{"compound": "ordered PbS0.5Se0.5(11-20) surface", "space_group": "No. 166", "system": "film 4.3 angstroms in thickness", "method": "DFT-HSE06", "valence band maximum below the vacuum level [eV]": 5.22}
{"compound": "BInP2(11-20) surface", "space_group": "No. 160", "system": "film 7.4 angstroms in thickness", "method": "revPBE+D3(BJ)", "valence band maximum below the vacuum level [eV]": 4.92}
{"compound": "AsGaInP(11-20) surface", "space_group": "No. 156", "system": "film 4.1 angstroms in thickness", "method": "PBE+D3", "valence band maximum below the vacuum level [eV]": 5.55}
{"compound": "ordered SnS1.5Se0.5", "space_group": "No. 8", "system": "isolated sheet, 3L", "method": "r2SCAN+rVV10", "remark": "doubtful", "valence band maximum below the vacuum level [eV]": 6.34}
{"compound": "h-MgO(0001) surface", "space_group": "No. 194", "system": "film 8.5 angstroms in thickness", "lab value": "MgO (Fm-3m): ionisation energy = 6.7 eV (MIES)", "method": "DFT-r2SCAN", "valence band maximum below the vacuum level [eV]": 5.83}
{"compound": "P-AuBr", "system": "isolated sheet, 2L", "method": "rev-vdW-DF2", "valence band maximum below the vacuum level [eV]": 5.48}
{"compound": "AlAsGaP(11-20) surface", "space_group": "No. 156", "system": "film 3.9 angstroms in thickness", "method": "DFT-r2SCAN", "valence band maximum below the vacuum level [eV]": 5.93}
{"compound": "CdMg2S5Zn2(11-20) surface", "space_group": "No. 160", "system": "film 7.9 angstroms in thickness", "method": "DFT-PBE", "valence band maximum below the vacuum level [eV]": 6.09}
{"compound": "CuInSSe(11-20) surface", "space_group": "No. 160", "system": "film 8.0 angstroms in thickness", "method": "DFT-HSE06", "valence band maximum below the vacuum level [eV]": 5.45}
{"compound": "SnO2", "space_group": "P3221", "system": "(0001) surface, 10.4 Å film", "lab value": "SnO2 (rutile, P42/mnm): ionisation energy = 8.5 eV", "method": "DFT-PBEsol", "valence band maximum below the vacuum level [eV]": 7.38}
{"compound": "zinc-blende HgTe(110) surface", "system": "film 7.0 angstroms in thickness", "lab value": "HgTe (F-43m): ionisation energy = 5.5 eV (photoelectric threshold)", "method": "DFT-HSE06", "valence band maximum below the vacuum level [eV]": 5.41}
{"compound": "CdZn4Se5", "space_group": "I-4m2", "system": "(100) surface, 4.1 Å film", "method": "DFT-PBE", "valence band maximum below the vacuum level [eV]": 5.69}
{"compound": "HfO4Sn(100) surface", "space_group": "No. 65", "system": "film 10.1 angstroms in thickness", "method": "HSE06@PBE", "valence band maximum below the vacuum level [eV]": 8.45}
{"compound": "GaS", "space_group": "No. 166", "system": "isolated sheet, 3L", "lab value": "GaS (P63/mmc): ionisation energy = 6.5 eV (ultraviolet photoemission in ultrahigh vacuum)", "method": "r2SCAN+D4", "valence band maximum below the vacuum level [eV]": 5.98}
{"compound": "Na3PS4", "system": "(001) film, about 14 Å thick (on the ordered crystal's own axes), with Te for the outermost S", "method": "WC", "valence band maximum below the vacuum level [eV]": 5.62}
{"compound": "Ag2HgSiTe4(100) surface", "space_group": "No. 121", "system": "film 9.4 angstroms in thickness", "method": "HSEsol", "valence band maximum below the vacuum level [eV]": 5.69}